Calculated properties

Calculations on MgInAlTe4 [I-4] with r2SCAN yield a V/N of 34.3 Å3/atom.
Calculations on Ni3UO6 [C2/m] with r2SCAN+rVV10 yield a V/N of 11.1 Å3/atom.
With r2SCAN+U, we obtain for Ni₇V₂O₁₁ [#8] a V/N of 9.8 Å3/atom.
With r2SCAN, we obtain for RuPt₃ [#221] a V/N of 15.1 Å3/atom.
With r2SCAN, we obtain for RbFe₂F₆ [#80] a V/N of 15.5 Å3/atom. In experiments on RbFe2F6 (Pnma), the volume is 14.78 Å³/atom (296 K, diffraction).
With r2SCAN+D3, we obtain for Na₂(OH)₂·H₂O [#8] a V/N of 8.5 Å3/atom.
With PBE, we obtain for ScBC3 [Pmc21] a V/N of 8.9 Å3/atom.
Calculations on WMoO6 [P21/c] with r2SCAN yield a V/N of 13.4 Å3/atom.
With r2SCAN+U, we obtain for CsLi₂MnO₄ [#160] a V/N of 16.0 Å3/atom.
With r2SCAN+rVV10, we obtain for Co₂(OH)F₃ [#164] a V/N of 10.0 Å3/atom.
Calculations on Ti₂Pt₆Al₇ [#148] with r2SCAN yield a V/N of 16.4 Å3/atom.
With r2SCAN, we obtain for RbLiS [#129] a V/N of 23.6 Å3/atom. In the lab, it shows a volume of 23.67 Å³/atom (diffraction).
Calculations on lithium nickel vanadate [#74] with PBE+U yield a V/N of 10.3 Å3/atom.
Calculations on LaThO₂N [#156] with HSE06 yield a V/N of 16.1 Å3/atom.
With r2SCAN+rVV10, we obtain for VS4 [P-1] (no spin) a V/N of 21.6 Å3/atom. Experimentally, VS4 (C2/c) has a volume of 20.99 Å³/atom (diffraction).
With PBE, we obtain for manganese molybdate [#63] a V/N of 14.3 Å3/atom. Measurements on MnMoO4 (C2/m) find a volume of 14.23 Å³/atom (diffraction).
Calculations on MoCo₂B₄ [#71] with PBE yield a V/N of 8.2 Å3/atom. In experiments on MoCo2B4 (Immm), the volume is 8.34 Å³/atom (diffraction).
Calculations on TaTe2 [C2/m] with r2SCAN+rVV10 yield a V/N of 26.6 Å3/atom.
Calculations on Nb₅Pd₄As₄ [#87] with r2SCAN yield a V/N of 16.2 Å3/atom. As measured, it has a volume of 15.89 Å³/atom (diffraction).
Calculations on LiSr₃Rh [#194] with r2SCAN+rVV10 yield a V/N of 38.4 Å3/atom.
Calculations on lithium tetraiodogallate [#14] with HSE06+D3 yield a V/N of 33.8 Å3/atom.
Calculations on Li₃Mg₅SnBi₃ [#160] with HSE06 yield a V/N of 25.9 Å3/atom.
Calculations on Cu2ZnSiSe4 [Pmn21] with HSEsol yield a V/N of 20.8 Å3/atom.
Calculations on KBiFe2O5 [P4/mmm] with r2SCAN+U yield a V/N of 13.0 Å3/atom.
Calculations on mercury selenide [#62] with r2SCAN+D4 yield a V/N of 27.7 Å3/atom. Experiment gives HgSe (F-43m) a volume of 27.98 Å³/atom (diffraction).
With r2SCAN, we obtain for thorium oxyfluoride [#6] a V/N of 15.5 Å3/atom.
Calculations on La₂Rh₂Pb [#127] with r2SCAN yield a V/N of 23.7 Å3/atom.
With r2SCAN, we obtain for IrO(OH) [#31] a V/N of 8.4 Å3/atom.
With r2SCAN+rVV10, we obtain for AgGaGeSe₄ [#82] a V/N of 25.4 Å3/atom.
Calculations on TaOs3SiB [P-62m] with r2SCAN yield a V/N of 12.7 Å3/atom.
With r2SCAN+rVV10, we obtain for Rb₂TiSb₂S₆ [#148] a V/N of 27.4 Å3/atom.
With PBE, we obtain for HfOF2 [P21/c] a V/N of 13.6 Å3/atom.